DFT results

According to SOGGA, NbHf4S8Te2 (P3m1, No. 156) has a DOS near E_F (about ±0.4 eV) of 0.298 states/eV per atom. At the LDA level, HRhS2 (Pmn21, No. 31) (-0.8% isotropic strain within the (010) plane) shows a mean atomic volume of 15 Å^3/atom. At the PBEsol level, Ga3Sc2 (Immm, No. 71) (+1% isotropic strain within the (100) plane) shows a DOS near E_F (about ±0.2 eV) of 0.731 states/eV per atom. According to r2SCAN, Al2CuAgAu4 (R-3m, No. 166) (under +6.75% shear between [11-20] and [1-100]) has a DOS near E_F (about ±0.2 eV) of 0.248 states/eV per atom, an energy difference ΔE with respect to the unstrained lattice of 9.517 meV per atom and a shearing stress of 2.657 GPa. According to PBEsol, hcp Co (spin spiral with a rotation angle of 90°) has an average nearest-neighbour interatomic distance of 2.435 angstrom. According to HSE06, a sheet of In2TeSe (remark: doubtful) has an IP of 6.2 eV. According to AK13, Bi2Sb4SeTe8 (P3m1, No. 156) has a conduction-band effective mass of 0.95 m_e. According to PET-OMat-S (machine-learned potential), ZrCu2Cs2Te4 (C222, No. 21) (remark: without LO-TO splitting) has an ω_max(Γ) of 234 1/cm. At the PBEsol level, Au3TeSe3Br (R3m, No. 160) (remark: doubtful: it relaxed to a cell whose proportions differ from the given one's by over 8%) shows a heat of formation of 0.1 eV per atom. At the r2SCAN level, tetragonal bilayer Ruddlesden–Popper Ni2La3O7 shows a heat of formation of -2.8 eV per atom. At the MS2 level, PdCo (Pmma, No. 51) shows a DOS near E_F (about ±0.2 eV) of 0.628 states/eV per atom, an average Fermi velocity of 4.127 10⁵ m/s, a spin polarization around the Fermi energy of -57.02 % and a largest on-site spin moment of 2.017 μB. In the lab, PdCo (alloy, Fm-3m) shows an ordered moment of 2 μB (for Co, neutron diffuse scattering). According to r²SCAN+D3(BJ), Sn3TaTeSe7 (Pm) has a mean atomic volume of 27 Å^3/atom. At the SG4 level, PbTiMg2 (P4/mmm, No. 123) (remark: without LO-TO splitting) shows an ω_max(Γ) of 281 1/cm. At the r2SCAN level, Ta4WC5 (R3m, No. 160) shows a mean atomic volume of 13 Å^3/atom. According to r2SCAN, SnAlPd2 (P21/c, No. 14) (under uniaxial strain of -2.4% in the [001] direction, other dimensions fixed) has an average nearest-neighbour interatomic distance of 2.540 angstrom, a shortest Al–neighbor distance in the first coordination shell of 2.494 angstrom and a longest Al bond length in the first coordination shell of 3.018 angstrom. According to HSE06, MgC2 (P42/mnm, No. 136) (+0.75% isotropic strain within the (110) plane) has an a-axis length of 3.936 angstrom, a c-axis lattice parameter of 4.979 angstrom, a mass per unit volume of 2.080 g/cm^3, an average nearest-neighbour interatomic distance of 1.550 angstrom, a shortest C–neighbor distance in the first coordination shell of 1.244 angstrom and a longest C bond length in the first coordination shell of 1.246 angstrom. In the lab, unstrained MgC2 (P42/mnm) shows a = 3.934, c = 5.021 Å (powder, diffraction). In the lab, unstrained MgC2 (tetragonal, P42/mnm) shows a density of 2.1 g/cm³. At the PBEsol level, NiTa4 (Fmmm, No. 69) shows a DOS near E_F (about ±0.2 eV) of 1.119 states/eV per atom. At the PET-MAD-S 1.6+D3(BJ) (machine-learned potential) level, K2TeBr4I2 (C2/m, No. 12) (-2% isotropic strain within the (010) plane) shows a mean atomic volume of 35 Å^3/atom. At the HSE06 level, K5PdAgO2 (P4/mmm) (-1% uniaxial strain along [001]) shows a calculated E_gap of 1.0 eV. According to HSE06, ordered Mg0.2Hg0.4Zn0.4Te (R3m, No. 160) (ordering with R3m symmetry, 21% of pairs unlike) has a calculated E_gap of 0.9 eV. At the PET-OMat-S (machine-learned potential) level, Pb3ZnTe4 (P-43m) shows a c11 of 29.46 GPa, a c12 of 26.03 GPa and a c44 of -9.62 GPa. At the HISS+SOC level, B2 BaO shows a conduction-band effective mass of 0.44 m_e. In experiments on BaO (phase not stated), the electron mass is 0.86 m_e (500 to 700 K, polaron, Hall mobility). According to PBEsol, Ca3Al3Si2TaO14 (P321, No. 150) has a conduction-band effective mass of 1.62 m_e. At the LDA level, CrAsSiO (Pmmn, No. 59) (parallel spins) shows a magnetic moment of 0.9 μ_B/atom.